Benchmark for NH4LiPO3F (P21/c)

Volume. Experiment gives 9.00 Å³/atom (diffraction). Calculations give 8.64 Å³/atom with r2SCAN+rVV10.